First-principles data

Ag2CoNiAl4 (space group P4mm)
functional: r²SCAN
elastic stiffness c13: 111.2 GPa
elastic stiffness c33: 149.7 GPa
elastic stiffness c44: 71.85 GPa
maximum atom-resolved spin moment: 0.843 μB
Poisson's ratio νH in the Hill approximation: 0.308
longitudinal sound speed in the polycrystalline material: 5.635 km s⁻¹

PdMn (space group P4/mmm)
functional: PBEsol+DMFT
largest long-lived d-shell local moment in the paramagnetic state: 3.844 μB
max. d-shell μ_inst: 3.945 μB

C7H6N4Se3 (space group P-1)
functional: HSE12s
theoretical minimum direct band gap: 2.496 eV

ScMn6Al2Ge4 (space group P-6m2), spins alternating (0001) planes
functional: GGA-PBEsol
D(E) averaged from about 0.4 eV below to about 0.4 eV above EF: 1.024 states/eV per atom
maximum atom-resolved spin moment: 1.465 μB
energy relative to the FM-initialized state: 41.38 meV per Mn atom

Mg2SnTe4 (space group I-42m)
functional: GGA-PBEsol
remark: doubtful
average ε∞: 8.336
directionally averaged long-wavelength refractive index: 2.887

Co2IrNi3Ga2 (space group P-4m2), +1.5% biaxial strain in the (001) plane, other dimensions held
functional: AM05
net spin moment: 0.55 Bohr magnetons per atom

Cr2Ir (space group Fd-3m), -0.5% biaxial strain in the (001) plane
functional: optB86b-vdW
theoretical Eg: 0.00 eV

Ti2TaMoNi2 (space group P4mm)
functional: EAM (force field)
remark: doubtful: it relaxed to a cell whose proportions differ from the given one's by over 8%
elastic stiffness c44: 83.13 GPa
Poisson's ratio νH in the Hill approximation: 0.341
longitudinal sound speed in the polycrystalline material: 4.850 km s⁻¹
vt (polycrystal): 2.381 km s⁻¹
Debye temperature ΘD from the average sound velocity: 321.4 K

Ga4NPAs2 (space group P-4m2)
functional: HSE
theoretical Eg: 0.80 eV

TeSe (space group P1), -0.5% uniaxial strain along [100]
functional: HSE06+D3
V/N: 31.4 Å³ per atom

Ti3Cr3C4 (space group P3m1)
functional: HSE
remark: doubtful
V/N: 11.6 Å³ per atom

Cs2CdSnTeSe3 (space group P2_1)
functional: r²SCAN
V/N: 35.8 Å³ per atom

Np2Te5 (space group P4_2/nmc)
functional: r²SCAN
net spin moment: 0.99 Bohr magnetons per atom

S2As2O9 (space group P2_1/c)
functional: LMBJ
theoretical Eg: 5.94 eV

SnMoS2Se2 (space group P-3m1)
functional: r²SCAN+rVV10
V/N: 21.8 Å³ per atom

C2N2O6S2 (space group C2/c), at 3 GPa
functional: RS-DDH
theoretical minimum direct band gap: 6.877 eV

BaLaNS (space group Pca2_1)
functional: r²SCAN
heat of formation: -1.90 eV per atom

Cs2PbBr4 (space group C2/m)
functional: PET-MAD-S 1.6 (machine-learned potential)
V/N: 40.4 Å³ per atom

cubic perovskite BaTiO3
functional: PBEsol+U
average ε∞: 6.284
directionally averaged long-wavelength refractive index: 2.507
extraordinary minus ordinary refractive index: 0.000
measured: refractive index 2.4 (cubic perovskite, single crystal, paraelectric phase); BaTiO3 (P4mm): electronic permittivity 5.4; BaTiO3 (tetragonal, P4mm): size of the birefringence 0.072 (single crystal, at 546.1 nm)

C12H12S4 (space group P21/c), at 8 GPa
functional: r²SCAN+D3(BJ)
hole conductivity effective mass (directional harmonic mean): 0.535 mₑ

PuRu (space group Pm-3m), +2.4% uniaxial strain along [110], other dimensions held
functional: DFT-LDA
remark: doubtful
D(E) averaged from about 0.2 eV below to about 0.2 eV above EF: 2.625 states/eV per atom
average electron speed at the Fermi level: 1.581 10⁵ m/s
DOS spin polarization near EF: 80.09 %
maximum atom-resolved spin moment: 4.445 μB

Ba2CaV2O7 (space group Cmc2_1)
functional: r²SCAN
maximum atom-resolved spin moment: 0.930 μB

inverse perovskite Ba3GeO (space group Pnma), +1.2% shear strain between [001] and [100]
functional: HSE
theoretical minimum direct band gap: 0.704 eV
measured: Ba3GeO (Pnma): optical gap 0.58 eV (at an unstated temperature, by diffuse reflectance, on a polycrystal)

ZnO (space group P3m1), +2.4% biaxial strain in the (0001) plane
functional: TASK
hole conductivity effective mass (directional harmonic mean): 0.803 mₑ
measured: unstrained ZnO (P63mc): hole mass 0.59 m_e (overall value)

YbNi2Ge2 (space group I4/mmm), +3% uniaxial strain along [001]
functional: SevenNet-0 (machine-learned potential)
V/N: 16.3 Å³ per atom

MgZn2O3 (space group I-4m2), +2% biaxial strain in the (110) plane, other dimensions held
functional: PET-OMat-S (machine-learned potential)
strain energy per atom: 7.769 meV atom⁻¹
average in-plane stress (tensile positive): 4.815 GPa

MgMn2SSe2 (space group Imm2)
functional: GGA-PBEsol
remark: not the ground state
Voigt–Reuss–Hill shear modulus: 13.94 GPa
Young's modulus E in the Hill approximation: 38.61 GPa
maximum atom-resolved spin moment: 4.350 μB
Poisson's ratio νH in the Hill approximation: 0.385
longitudinal sound speed in the polycrystalline material: 4.452 km s⁻¹
vt (polycrystal): 1.928 km s⁻¹

CdHg4Se2Te3 (space group C2/m), at 1.5 GPa
functional: r²SCAN
lattice parameter along the a axis: 13.86 Å
b: 4.138 Å
cell parameter along the c axis: 10.28 Å
calculated density: 9.295 g/cm³
mean NN distance: 2.883 Å

AgCuZnGeTe4 (space group I-4), +1% biaxial strain in the (001) plane
functional: HSE
remark: doubtful
theoretical Eg: 0.34 eV

HfZrPtCo (space group F-43m)
functional: HSE
net spin moment: 0.36 Bohr magnetons per atom

WNbSi3C5 (space group P3m1)
functional: PET-OMat-S (machine-learned potential)
V/N: 11.8 Å³ per atom

LiAg3HfTe4 (space group P-43m)
functional: PET-MAD-S 1.6 (machine-learned potential)
remark: without LO-TO splitting
ω_max(Γ): 252 cm⁻¹